Simulation summary

We ran GGA-PBEsol on a neutral Al vacancy defect (Vac_Al) (site 2 of 4) in ordered AlP₀.₇₅As₀.₂₅ (space group Cm) (supercell of 32 atoms) and found that its mean outward shift of the defect site's first shell of neighbours is -0.113 Å and its largest shift of a host atom is 0.152 Å.
We ran PW91 on CoCuAl₂(1 1 0) surface (space group P4/mmm) (film thickness 6.0 Å) and found that its work function is 4.66 eV.
We ran GGA-PBE on a (001)-oriented film of tantalum monocarbide (t ≈ 9 Å, outermost Ta atoms replaced with Zr) and found that its work function is 2.95 eV.
We ran GFN1-xTB (tight binding) on As substituting for Ge in diamond-cubic Ge (space group Fd-3m) (3.12% As) and found that its calculated gap between filled and empty levels is 0.000 eV.
When MnP-type PdSn(1 0 0) surface (film thickness 12.3 Å) is calculated with r²SCAN, the mean distance to the nearest neighbour is 2.676 Å, the distance between the film's outermost nuclei is 11.47 Å and the shortest distance between two atoms is 2.628 Å.
We ran r²SCAN on rock-salt ytterbium(II) sulfide (remark: doubtful) and found that its volume is 21.5 Å³ per atom. When it is measured, the volume is 22.87 Å³/atom (diffraction).
When a (100) film of NbMo (about 8 Å thick) is calculated with GGA-PBEsol, the density of states within about 0.2 eV of the Fermi level is 1.124 states/eV per atom.
We ran PET-OMat-S+D3(BJ) (machine-learned potential) on a nanosheet of bismuth telluride iodide (space group P6₃mc) (2-layer) and found that its cleavage energy is 0.29 J/m².
When Pb₂LaNbS₅O (space group Pmm2) is calculated with GGA-PBE (remark: doubtful: it includes the strain energy of another functional's geometry), the energy of mixing from Pb2LaNbO6 and Pb2LaNbS6 in the Pmm2 structure is 7.357 meV/atom.
We ran PBE+D3(BJ) on a nanosheet of ordered In₀.₅Ga₀.₅S (space group R3m) (2-layer) (remark: doubtful) and found that its electron affinity is 4.25 eV.
We ran GGA-PBE on Au₄N₃F₃(1 0 0) surface (space group C2) (film thickness 17.9 Å) and found that its ionization energy is 5.96 eV.
We ran r²SCAN on Ga2Al2GeO8 (space group C2/m) and found that its calculated widest gap near the Fermi level is 3.786 eV and its calculated gap between filled and empty levels is 3.786 eV.
When GaAlO₃(0001) surface (space group R-3) (film thickness 4.4 Å) is calculated with GGA-PBE (remark: doubtful: it includes the strain energy of another functional's geometry), the surface energy is 1.35 J/m².
When PdCd₃(1 1 1) surface (space group Pm-3m) (film thickness 4.8 Å) is calculated with GGA-PBEsol, the surface energy is 0.75 J/m².
We ran LDA on a nanosheet of bismuth iodide and found that its electron affinity is 3.88 eV.
When ordered Sn₀.₅Ge₀.₅O₂(0 1 0) surface (space group P2₁/c) (film thickness 9.3 Å) is calculated with RPBE (remark: doubtful: it includes the strain energy of another functional's geometry), the surface energy is 0.61 J/m².
When ZrTi₂NbN₄ (space group R3m) is calculated with GGA-PBEsol, the bulk modulus is 297 GPa.
When wolframite indium orthotantalate(0 0 1) surface (film thickness 5.2 Å) is calculated with r²SCAN, the calculated smallest direct gap is 3.400 eV.
When a neutral Na vacancy defect (Vac_Na) (site 2 of 2) in Na₂ZnBr₄ (space group Pnma) (supercell of 28 atoms) is calculated with GGA-PBEsol, the calculated widest gap near the Fermi level is 3.753 eV and the calculated gap between filled and empty levels is 0.000 eV.
We ran LDA on F on a lattice site (F_C) in a sheet of carbon (1 out of 32) and found that its calculated widest gap near the Fermi level is 0.263 eV and its calculated gap between filled and empty levels is 0.000 eV.
We ran r²SCAN on the (110) surface of CeS (space group Fm-3m) (4.0 Å film) and found that its work function is 2.46 eV. Measurements on CeS (phase not stated) find a work function of 3.95 eV (1700 K, thermionic emission).
When B on the Al site (B_Al) in Sc₂AlN₃ (space group Cmc2₁) (1 out of 6) is calculated with GGA-PBEsol, the lattice constant a is 10.69 Å, the lattice constant b is 6.041 Å, the lattice constant c is 4.493 Å, the mean distance from the doped site to its 4 nearest neighbours is 1.768 Å and the change in volume per atom is -0.291 %.
We ran GGA-PBE on K4Na4SiGe3As8 (space group C2) and found that its volume is 28.9 Å³ per atom.
We ran GGA-PBEsol on P on the S site (P_S) (site 3 of 5) in a sheet of HfSn₂S₅Se (with 6.67% phosphorus) (remark: doubtful) and found that its work function is 6.23 eV.